First-principles data

Compound, Symmetry, Case, Theory, Remark, Result, experimental value
KInSn, "F-43m, cubic", "neutral vacancy on the Sn sublattice, periodic cell with 24 atoms", DFT (PBE), -, electronic DOS in a window of about ±0.4 eV centered on the Fermi energy 0.276 states/eV per atom, -
ZrNiAl (10-10) surface, "P-62m, hexagonal", film 17.9 angstroms in thickness, DFT (PBE), -, electronic DOS in a window of about ±0.2 eV centered on the Fermi energy 0.656 states/eV per atom, -
rutile tin dioxide (100) surface, "P42/mnm, tetragonal", film 9.5 angstroms in thickness, r2SCAN meta-GGA, -, valence band maximum below the vacuum level 8.47 eV, SnO2 (P42/mnm): ionisation energy 8.6 eV
BiPd (10-10) surface, "P63/mmc, hexagonal", film 3.7 angstroms in thickness, DFT (PBEsol), -, average nearest-neighbor distance 2.749 angstrom; film thickness measured between the outermost atomic centers 2.050 angstrom; minimum atomic pair distance r_min 2.749 angstrom, -
K2NiF4-type barium orthostannate (001) surface, -, film 6.6 angstroms in thickness, vdW-DF-cx, -, valence band maximum below the vacuum level 3.36 eV, -
Ga3PAsSb, "P3m1, trigonal", "substitutional Sn on the Sb site, on 1 of 4 sublattice sites", SevenNet-0 (machine-learned potential), -, ΔE_sub 0.41 eV, -
ScRuFe2O6, R3, "neutral O vacancy (site 2 of 2), 40-atom cell", r2SCAN meta-GGA, "doubtful: the average over energy may be far from the value at the Fermi level itself, and can even change the other way", electronic DOS in a window of about ±0.4 eV centered on the Fermi energy 0.273 states/eV per atom; spin polarisation near the Fermi level -42.69 %, -
B20 NiSi, P213, "(001) surface, 8.9 Å film", DFT (PBE), -, electronic DOS in a window of about ±0.2 eV centered on the Fermi energy 0.315 states/eV per atom, -
tetragonal lanthanum dicarbide, -, "neutral C self-interstitial, periodic cell with 24 atoms", WC, -, electronic DOS in a window of about ±0.4 eV centered on the Fermi energy 0.342 states/eV per atom, -
ordered Hf0.5Ti0.5Si2 (001) surface, "P2/c, monoclinic", film 4.2 angstroms in thickness, PET-OMAD-S (machine-learned potential), -, E_surf 2.14 J/m2, -
phosphorus (P), -, "Zn at a substitutional site in a sheet, on 1 of 32 sublattice sites", HSE06 hybrid DFT, -, valence band maximum below the vacuum level 5.94 eV, -
gadolinium monosulfide (GdS), "Fm-3m, cubic", "(110) surface plane, film 9.8 angstroms in thickness", PBE+D4+U, not the ground state, maximum atom-resolved spin moment 7.040 Bohr magnetons, -
cesium antimony iodide (Cs3Sb2I9), "P-3m1, trigonal", -, DFT (PBEsol), -, formation energy from the elements -1.28 eV/atom, -
Ca2NI, R-3m, "(11-20) surface, 5.6 Å film", DFT-LDA, -, EA 2.81 eV, -
InAl4GaN6, Cm, -, r2SCAN+D3(BJ), -, calculated bandgap energy 2.80 eV, -
HfZr2CN2 (10-10) surface, "P-3m1, trigonal", film 5.6 angstroms in thickness, r2SCAN meta-GGA, doubtful: it includes the strain energy of another functional's geometry, E_surf 2.87 J/m2, -
C11b NbSi2, I4/mmm, "neutral Si vacancy, 27-atom cell, Si-rich", PET-OMAD-S (machine-learned potential), -, energy of formation 2.72 eV, -
2H-MoTe2, P63/mmc, "sheet, 1 layer", r2SCAN+rVV10, -, EA 3.91 eV, "MoTe2 (P63/mmc): electron affinity 4.14 eV (film, 5.6 nm, UPS valence edge combined with the Tauc gap)"
Bi3SbS2Te2Se2, "Cm, monoclinic", -, PET-OMAD-S (machine-learned potential), doubtful: it includes the strain energy of another functional's geometry, mixing enthalpy with respect to Cm Bi3SbS2Te4 and Cm Bi3SbS2Se4 -13.59 meV atom⁻¹, -
zinc-blende Sn0.5Ge0.5, -, -, RPBE, -, electronic DOS in a window of about ±0.4 eV centered on the Fermi energy 0.048 states/eV per atom, -
WSSe, "R3m, rhombohedral", "2D sheet, 3-layer", PBE+D3(BJ), -, hole eff. mass (directional harmonic avg.) 0.913 mₑ, -
ScAlN2, R-3m, "S substituting for N, 1 in 14", DFT (PBEsol), -, lattice parameter along the a axis 3.070 angstrom; c 14.95 angstrom; average distance from the dopant site to its 6 nearest neighbors 2.357 angstrom; ΔV_atom/V_atom 4.212 %, -
GeSi5C5Sn, "P3m1, trigonal", "substitutional B on the C site (site 2 of 5), 20% B doping", DFT-LDA, -, electronic DOS in a window of about ±0.4 eV centered on the Fermi energy 0.164 states/eV per atom, -
Fe2SbAsS2, "P-1, triclinic", -, MACE-MPA-0 (machine-learned potential), -, average volume per atom 15.5 A^3/atom, -
TiPtSTe3, "Pm, monoclinic", "substitutional Se on the Te site (site 2 of 3), on 1 of 12 sublattice sites", DFT-LDA, doubtful: it includes the strain energy of another functional's geometry, ΔE_sub -0.10 eV, -
aluminum nitride (AlN), "P-6m2, hexagonal", "2D sheet, 4-layer", DFT (PBE), doubtful, valence band maximum below the vacuum level 5.54 eV, "AlN (P63mc): ionisation energy 9.5 eV (air-exposed epitaxial film, unchanged after sputter and anneal, synchrotron ARUPS)"
YLuB4C4, "P4/m, tetragonal", -, DFT-LDA, -, average volume per atom 9.5 A^3/atom, -
LiBiSeTe (100) surface, "Pmn21, orthorhombic", film 6.7 angstroms in thickness, SCAN, doubtful: it includes the strain energy of another functional's geometry, E_surf 0.38 J/m2, -
ordered Cd0.5Zn0.5S0.5Se0.5, "P3m1, trigonal", "neutral vacancy on the Cd sublattice (site 1 of 3), 36-atom cell, μi = μi(pure element)", DFT-LDA, doubtful: it includes the strain energy of another functional's geometry, energy of formation 3.29 eV, -
Al2AsSb, P1, "Se substituting for As (site 3 of 3), 1 in 6", PET-OMat-S (machine-learned potential), -, ΔE_sub 0.04 eV, -
ordered Ta0.5Nb0.5Cr2C3, "Pmmm, orthorhombic", -, PET-OMat-S (machine-learned potential), -, formation energy from the elements -0.03 eV/atom, -
bismuth oxyselenide (Bi2O2Se), "Fmmm, orthorhombic", -, DFT (PBEsol), -, calculated bandgap energy 0.44 eV, -